{"formula": "hexagonal ScS", "sg": "P6_3/mmc, hexagonal", "xc": "r2SCAN meta-GGA", "volume [Å³/atom]": 18.0, "measured": "ScS (Fm-3m): volume 17.23 Å³/atom (diffraction)"}
{"formula": "cubic LaPd", "sg": "Fm-3m, cubic", "xc": "r2SCAN meta-GGA", "volume [Å³/atom]": 27.4}
{"formula": "zinc-blende ScP", "xc": "r2SCAN+rVV10", "volume [Å³/atom]": 25.8, "measured": "ScP (Fm-3m): volume 18.74 Å³/atom (diffraction)"}
{"formula": "rhombohedral AgIn2I3", "sg": "R-3, rhombohedral", "xc": "r2SCAN+rVV10", "volume [Å³/atom]": 33.8}
{"formula": "tetragonal SmPd2P2", "sg": "I4/mmm, tetragonal", "xc": "r2SCAN meta-GGA", "volume [Å³/atom]": 16.8}
{"formula": "tetragonal EuOs2Si2", "sg": "I4/mmm, tetragonal", "xc": "r2SCAN meta-GGA", "volume [Å³/atom]": 17.4}
{"formula": "hexagonal Ta2CS", "sg": "P6_3/mmc, hexagonal", "xc": "r2SCAN+rVV10", "volume [Å³/atom]": 13.5}
{"formula": "hexagonal TbIrSn", "sg": "P-62m, hexagonal", "xc": "r2SCAN meta-GGA", "volume [Å³/atom]": 21.1}
{"formula": "TlCuSiTe4", "sg": "I-4", "xc": "r2SCAN+rVV10", "volume [Å³/atom]": 30.4}
{"formula": "Sc3SnN", "sg": "Pm-3m", "xc": "r2SCAN meta-GGA", "volume [Å³/atom]": 17.6}
{"formula": "BaSrCu2", "sg": "P63mc", "xc": "r2SCAN+rVV10", "volume [Å³/atom]": 32.6}
{"formula": "tetragonal La3Fe2Si2Se", "sg": "I4/mmm, tetragonal", "xc": "r2SCAN meta-GGA", "volume [Å³/atom]": 23.6}